Computed values

HSEsol predicts that 2H-carborundum (P63mc) (wurtzite-type initial configuration) has a calculated smallest valence-to-conduction band gap at the same k-point of 5.007 eV. In the lab, SiC (3C, F-43m) shows a smallest direct gap of 6.0 eV (298 K).

PBE gives rhombohedral potassium metaniobate (-0.5% [0001] uniaxial strain) a calculated smallest valence-to-conduction band gap at the same k-point of 3.401 eV.

r2SCAN predicts that sodium nitrite (NaNO2) (Imm2) ((010) biaxial strain, ε = -1%) has a calculated smallest valence-to-conduction band gap at the same k-point of 2.938 eV. In experiments on unstrained NaNO2 (Imm2), the optical gap is 3.14 eV (293 K).

PBEsol+D3(BJ) predicts that Ca2BaSb2 (P-3m1) has a calculated smallest valence-to-conduction band gap at the same k-point of 1.382 eV.

rSCAN gives FeAs2 (Pnnm) a calculated smallest valence-to-conduction band gap at the same k-point of 0.661 eV.

PBE predicts that AlInScN3 (P3m1) (+3% [0001] uniaxial strain) has a calculated smallest valence-to-conduction band gap at the same k-point of 1.937 eV.

PBEsol gives Ca2AsCl (R-3m) a calculated smallest valence-to-conduction band gap at the same k-point of 1.397 eV.

GFN1-xTB (tight binding) gives B2NP (P-4m2) (+1.5% [001] uniaxial strain) a calculated smallest valence-to-conduction band gap at the same k-point of 3.232 eV.

GLLB-SC predicts that wurtzite zinc telluride ((0001) biaxial strain, ε = -3.6%) has a calculated smallest valence-to-conduction band gap at the same k-point of 2.036 eV. Experimentally, ZnTe (P63mc) has a band gap of 2.3 eV (nanostructure, micro-photoluminescence of single nanowires at room temperature).

HSE06 predicts that ordered Sc0.5Al0.5N (P3m1) has a calculated smallest valence-to-conduction band gap at the same k-point of 4.650 eV.

PBE0@PBE gives sodium antimony hexafluoride (NaSbF6) (Fm-3m) (pressurized to 6 GPa) a calculated smallest valence-to-conduction band gap at the same k-point of 8.824 eV.

LDA predicts that LiBGeO4 (I-4) has a calculated smallest valence-to-conduction band gap at the same k-point of 5.012 eV.

AM05 predicts that half-Heusler AlLiSi (remark: doubtful: the gap is so narrow that the bands may be crossed or inverted) has a calculated smallest valence-to-conduction band gap at the same k-point of 1.740 eV.

PBEsol gives lithium zirconium nitride (Li2ZrN2) (P-3m1) ((0001) biaxial strain, ε = -1.6%) a calculated smallest valence-to-conduction band gap at the same k-point of 2.216 eV.

GW (G0W0 from PBE) gives calcium metatantalate (CaTa2O6) (P-31m) a calculated smallest valence-to-conduction band gap at the same k-point of 5.971 eV.

HSE03 predicts that GaB2N2P (I-4m2) (+2.4% biaxial strain in the (001) plane) has a calculated smallest valence-to-conduction band gap at the same k-point of 1.712 eV.

PBEsol+SOC gives Li3As (P63/mmc) (on the lattice of Li3P) a calculated smallest valence-to-conduction band gap at the same k-point of 1.975 eV.

PBE predicts that half-Heusler titanium nickel stannide has a calculated smallest valence-to-conduction band gap at the same k-point of 1.235 eV.

HSEsol predicts that rorisite (CaFCl) (P4/nmm) has a calculated smallest valence-to-conduction band gap at the same k-point of 7.131 eV.

GW (G0W0 from PBE) gives aluminium nitride (AlN) a calculated smallest valence-to-conduction band gap at the same k-point of 5.651 eV. As measured, it has a band gap of 6.2 eV (2H, 300 K).

GLLB-SC gives hexagonal cadmium(II) telluride a calculated smallest valence-to-conduction band gap at the same k-point of 1.501 eV. Experimentally, CdTe (wurtzite, P63mc) has a band gap of 1.53 eV (nanostructure, micro-photoluminescence).

PBEsol predicts that zinc-blende cadmium(II) selenide (F-43m) has a calculated smallest valence-to-conduction band gap at the same k-point of 0.445 eV. When it is measured, the band gap is 1.7 eV (zincblende, 300 K).

HSE06 gives ScInN2 (P-4m2) a calculated smallest valence-to-conduction band gap at the same k-point of 3.030 eV.

HSE06@PBE predicts that rutile germanium(IV) oxide (P42/mnm) (pressurized to 1.5 GPa) has a calculated smallest valence-to-conduction band gap at the same k-point of 3.491 eV. As measured, GeO2 (rutile, P42/mnm) at ambient pressure has an optical gap of 5.35 eV (direct-allowed transition).

GW (G0W0 from PBEsol) gives zinc-blende beryllium monosulfide (F-43m) a calculated smallest valence-to-conduction band gap at the same k-point of 7.227 eV.

PBEsol predicts that LiCaF3 (Pm-3m) has a calculated smallest valence-to-conduction band gap at the same k-point of 6.660 eV.

WC+SOC predicts that rock-salt lead monotelluride (remark: doubtful: the gap is so narrow that the bands may be crossed or inverted) has a calculated smallest valence-to-conduction band gap at the same k-point of 0.129 eV. Experiment gives it a smallest direct gap of 0.32 eV (rocksalt, 300 K).

r2SCAN predicts that B2NAs (P-4m2) (+2% biaxial strain in the (001) plane, other dimensions held) has a calculated smallest valence-to-conduction band gap at the same k-point of 0.233 eV.

HSE06@PBE predicts that aluminum monophosphide (AlP) (F-43m) (lattice parameters set to AlAs values) has a calculated smallest valence-to-conduction band gap at the same k-point of 3.113 eV. When unstrained AlP (F-43m) is measured, the smallest direct gap is 3.6 eV (298 K, at zone centre).

HSE06@PBE predicts that 2H-elemental silicon (ε_biax = +3% in the (0001) plane, all other strains zero) has a calculated smallest valence-to-conduction band gap at the same k-point of 1.179 eV. Experimentally, unstrained Si (phase not stated) has a smallest direct gap of 3.4 eV (4.2 K, at the Γ point).

GW (G0W0 from LDA) gives tetragonal lead(II) titanate ((001) biaxial strain, ε = -3%) a calculated smallest valence-to-conduction band gap at the same k-point of 4.251 eV.

B3LYP gives galena (PbS) (Fm-3m) (+3.6% biaxial strain in the (001) plane, other dimensions held) a calculated smallest valence-to-conduction band gap at the same k-point of 1.658 eV. Measurements on unstrained PbS (rocksalt, Fm-3m) find a smallest direct gap of 0.41 eV (300 K).